Calculated properties

Task: estimate the HSE06 result for SrFe₂Se₄O₁₂ in P2/m.
Answer: electronic dielectric constant 3.59, refr. index 1.89, birefringence Δn 0.124, below-gap reflectance 0.096 and high-frequency polarizability α∞ 30.5 Å³ per formula unit

Task: estimate the HSE06 result for BaZrWO6 in P-31c.
Answer: electronic dielectric constant 3.62, refr. index 1.90, birefringence Δn 0.226, below-gap reflectance 0.097 and high-frequency polarizability α∞ 15.9 Å³ per formula unit

Q: What does HSE06 give for ZnN₆ in P2₁/c?
A: The electronic dielectric constant is 2.93, the refr. index is 1.71, the birefringence Δn is 0.357, the below-gap reflectance is 0.069 and the high-frequency polarizability α∞ is 8.72 Å³ per formula unit.

Q: What does r²SCAN+U and HSE06 give for SnNiLa₂O₆ in P2₁/c?
A: The electronic dielectric constant is 4.33, the lattice contribution to the static dielectric constant is 16.0, the refr. index is 2.08, the birefringence Δn is 0.028, the below-gap reflectance is 0.123 and the high-frequency polarizability α∞ is 16.3 Å³ per formula unit.

Q: What does HSE06 give for CoCs₂O₃ in Cmce?
A: The electronic dielectric constant is 3.66, the refr. index is 1.91, the birefringence Δn is 0.157, the below-gap reflectance is 0.098 and the high-frequency polarizability α∞ is 14.6 Å³ per formula unit.

Q: What does r2SCAN give for Sr2Ag2TeSF2 in P4mm?
A: The electronic dielectric constant is 5.21, the lattice contribution to the static dielectric constant is 10.6, the refr. index is 2.28, the birefringence Δn is 0.272, the below-gap reflectance is 0.153 and the high-frequency polarizability α∞ is 23.2 Å³ per formula unit.

Task: estimate the HSE06 result for CaCd2Sb2 in P-3m1.
Answer: electronic dielectric constant 12.5, refr. index 3.54, birefringence Δn 0.085, below-gap reflectance 0.313 and high-frequency polarizability α∞ 26.9 Å³ per formula unit

In the lab, CaAs2O6 (P-31m) shows a refractive index of 1.635 (at 589 nm, greatest principal value).
Task: estimate the HSE06 result for CaAs₂O₆ in P6₃/mcm.
Answer: electronic dielectric constant 3.21, refr. index 1.79, birefringence Δn 0.162, below-gap reflectance 0.080 and high-frequency polarizability α∞ 10.5 Å³ per formula unit

Q: What does r2SCAN give for Ti₃Sm₂Na₂O₁₀ in I4/mmm (remark: has imaginary modes)?
A: The electronic dielectric constant is 4.60, the refr. index is 2.15, the birefringence Δn is 0.154, the below-gap reflectance is 0.133, the high-frequency polarizability α∞ is 26.7 Å³ per formula unit and the highest infrared-active longitudinal optical mode frequency is 910 cm-1.

Q: What does HSE06 give for SrYCuSe2S in Cmcm?
A: The electronic dielectric constant is 6.21, the refr. index is 2.49, the birefringence Δn is 0.120, the below-gap reflectance is 0.183 and the high-frequency polarizability α∞ is 21.2 Å³ per formula unit.

Q: What does HSE06 give for AlBa₂SbSe₅ in Cmc2₁?
A: The electronic dielectric constant is 6.95, the refr. index is 2.64, the birefringence Δn is 0.323, the below-gap reflectance is 0.203 and the high-frequency polarizability α∞ is 41.7 Å³ per formula unit.

Task: estimate the r²SCAN and HSE06 result for CuGeF₆ in P1̄.
Answer: electronic dielectric constant 2.23, lattice contribution to the static dielectric constant 3.20, refr. index 1.49, birefringence Δn 0.043, below-gap reflectance 0.039 and high-frequency polarizability α∞ 6.48 Å³ per formula unit

Q: What does r2SCAN give for InBF₄ in Pmn2₁ (remark: has imaginary modes)?
A: The electronic dielectric constant is 2.36, the refr. index is 1.54, the birefringence Δn is 0.012, the below-gap reflectance is 0.045, the high-frequency polarizability α∞ is 7.57 Å³ per formula unit and the highest infrared-active longitudinal optical mode frequency is 1123 cm-1.

As measured, Ge3N4 (Fd-3m) has a refractive index of 2.4 (Brillouin scattering combined with laser ultrasonics).
Task: estimate the r2SCAN result for beta-Ge₃N₄ in P6₃/m.
Answer: electronic dielectric constant 4.77, lattice contribution to the static dielectric constant 4.55, refr. index 2.18, birefringence Δn 0.032, below-gap reflectance 0.138 and high-frequency polarizability α∞ 11.5 Å³ per formula unit

In experiments on KBe2(BO3)F2 (R32), the refractive index is 1.492 (at 400 nm, in the basal plane) and the size of the birefringence is 0.08 (single crystal, at 200 nm).
Q: What does r2SCAN give for KBe2(BO3)F2 in R32?
A: The electronic dielectric constant is 2.15, the lattice contribution to the static dielectric constant is 3.07, the refr. index is 1.47, the birefringence Δn is 0.081, the below-gap reflectance is 0.036 and the high-frequency polarizability α∞ is 6.92 Å³ per formula unit.

Q: What does r²SCAN and r²SCAN+rVV10 give for CAs₂O₅ in P1?
A: The electronic dielectric constant is 3.28, the lattice contribution to the static dielectric constant is 3.92, the refr. index is 1.81, the birefringence Δn is 0.212, the below-gap reflectance is 0.083 and the high-frequency polarizability α∞ is 11.5 Å³ per formula unit.